{"formula": "C1 Cd3 Ga1", "sg": "Pm3̄m, #221", "xc": "PBEsol", "average volume per atom [A^3/atom]": 19.2}
{"formula": "Hf4CN3", "sg": "Cmmm", "case": "+1.5% uniaxial strain along [100]", "xc": "PBEsol", "average volume per atom [A^3/atom]": 11.6}
{"formula": "PtNiSi2", "sg": "Pmn21", "case": "-1% biaxial strain in the (001) plane", "xc": "PET-MAD-S 1.6 (machine-learned potential)", "average volume per atom [A^3/atom]": 13.5}
{"formula": "Al1 B1 N1 P1", "sg": "P6̄m2, #187", "xc": "PBE+D3(BJ)", "average volume per atom [A^3/atom]": 14.0}
{"formula": "NiAl7", "sg": "C2/m", "case": "-1.5% biaxial strain in the (001) plane", "xc": "MACE-MPA-0 (machine-learned potential)", "average volume per atom [A^3/atom]": 15.1}
{"formula": "Ag2 Ga1", "sg": "P6̄2m, #189", "case": "at a pressure of 3 GPa", "xc": "MACE-MPA-0 (machine-learned potential)", "average volume per atom [A^3/atom]": 16.7}
{"formula": "CuInCl4", "sg": "P2/m", "case": "at 4 GPa", "xc": "PET-OMAD-S+D3(BJ) (machine-learned potential)", "average volume per atom [A^3/atom]": 19.0}
{"formula": "CdIn2S4", "sg": "Fd-3m", "xc": "PBEsol", "average volume per atom [A^3/atom]": 22.9, "measured": "volume 22.48 Å³/atom (diffraction)"}